Simulation summary

hexagonal yttrium oxysulphide | DFT (PBEsol) | theoretical density: 5.016 g/cc | average nearest-neighbor distance ⟨dNN⟩: 2.367 Å | lattice parameter a: 3.761 Å | unit-cell edge length c: 6.535 Å | average distance from the Y site to its 4 nearest neighbors: 2.253 Å; vs observed: density 4.86 g/cm³, a = 3.79, c = 6.596 Å
KO3Br in R3m | DFT (PBE) | static dielectric constant κ: 6.7; vs observed: static permittivity 7.3 (295 K, dielectric measurement at 2 MHz)
magnesium cadmium zinc oxide MgCdZn₂O₄ in Pm, +0.8% biaxial strain in the (001) plane | SevenNet-l3i5 (machine-learned potential) | E_strained − E_unstrained: 0.777 meV per atom | ⟨σ∥⟩ (tension positive): 1.163 GPa
B2 RuTi in Pm-3m | DFT (PBEsol) (remark: without LO-TO splitting) | ω_max(Γ): 231 1/cm
WMo3 in Cmmm, -4.5% uniaxial strain along [010] | DFT (PBEsol) (remark: without LO-TO splitting) | ω_max(Γ): 268 1/cm
CaO₂SZr in P4/mmm | DFT (PBE) | enthalpy of formation: -2.62 eV atom⁻¹
Ge₆SiSn in P3m1 | DFT (PBEsol) | enthalpy of formation: 0.05 eV atom⁻¹
TaW₇ intermetallic in C2/m, -0.75% biaxial strain in the (001) plane | EAM (force field) | E_strained − E_unstrained: 3.027 meV per atom | ⟨σ∥⟩ (tension positive): -4.061 GPa